Calculated properties

the study of a defect in HSE06 (on r2SCAN+rVV10's structures) predicts that Ge(Ga) in Mg2Ga2SeS4 [P-3m1] has a depth of the defect donor level from the conduction band edge (HSE06 hybrid functional) of 0.71 eV, a HSE06 defect acceptor level above the VBM of 0.67 eV and a min(E_T − E_V, E_C − E_T) for the deepest defect level in HSE06 of 0.67 eV.

r2SCAN meta-GGA predicts that Zr3NbC4 [R-3m] has an E_f of -0.92 eV atom⁻¹.

r2SCAN meta-GGA predicts that Zr7N8 [P-1] has an E_f of -1.89 eV atom⁻¹.

a hydrogen-like model (on r2SCAN's band mass) predicts that Be(Ga) in ordered GaAs0.75P0.25 [P-43m] (remark: a hydrogen-like estimate) has an acceptor level above the VBM of 0.04 eV and a distance of the deepest charge transition level from the closer band edge of 0.04 eV.

r2SCAN meta-GGA gives the (112) surface of Ge2BAs [I-42d] a surface energy σ of 1.14 J m⁻².

r2SCAN+rVV10 gives BiMg2O2(AsO4) [Cmcm] a splitting between the lowest and next conduction bands at the conduction band minimum of 1.30 eV, a minimum splitting between the top two valence bands near the VBM of 0.00 eV, a minimum eigenvalue of the hole effective-mass tensor of 1.66 m₀, a largest principal effective mass of holes of 14.77 m₀, an abs(E_v↑ − E_v↓) of 0.00 eV and a splitting between the top two valence bands at the VBM of 0.06 eV.

r2SCAN+rVV10 predicts that Tl2Mg2S5 [P-3m1] has a volume per atom of 22.9 Å^3/atom.

r2SCAN meta-GGA predicts that Cd2ZnSe3 [Cmc21] has a volume per atom of 26.7 Å^3/atom.

r2SCAN+rVV10 predicts that MgZn2Te3(010) [Imm2] (against: water) has a semilocal ionization energy of 5.73 eV and an electron affinity (semilocal DFT) of 3.59 eV.

r2SCANh gives Al31C16SbSe8S8 [P1] a magnetic moment per atom of 0.00 Bohr magnetons per atom.

Experimentally, ZrCl (R-3m) has a formation enthalpy of -63 kcal/mol (single crystal, 298.15 K). r2SCAN+D4 predicts that ZrCl [R-3m] has an E_f of -1.58 eV atom⁻¹.

r2SCAN, with faces that a learned potential relaxed and DFT didn't gives V2AlB6 [P6/mmm] a 5 nm particle formation energy from slabs optimized with a machine learning potential rather than DFT of -0.343 eV atom⁻¹.

In the lab, Cs2NaYBr6 (Fm-3m) shows a volume of 36.12 Å³/atom (diffraction). r2SCAN+rVV10 gives elpasolite Cs2NaYBr6 [Fm-3m] a volume per atom of 35.2 Å^3/atom.

r2SCAN+rVV10 gives LiGe3AsTe5 [R3m] an E_f of -0.18 eV atom⁻¹.

r2SCAN meta-GGA predicts that V(O)^{×} in BaPbGeO4 [P212121] has a total magnetic moment change ΔM upon vacancy formation of 0.00 μB.

Measurements on MnS (Fm-3m) find an ordered moment of 4.54 μB (for Mn, at 4.2 K, by neutron diffraction). r2SCAN+U+rVV10 gives α-MnS a maximum local moment m_max of 4.41 μB, a saturation magnetization of 0.00 T and a min(E_non-FM) − E_FM of -64 meV per magnetic atom.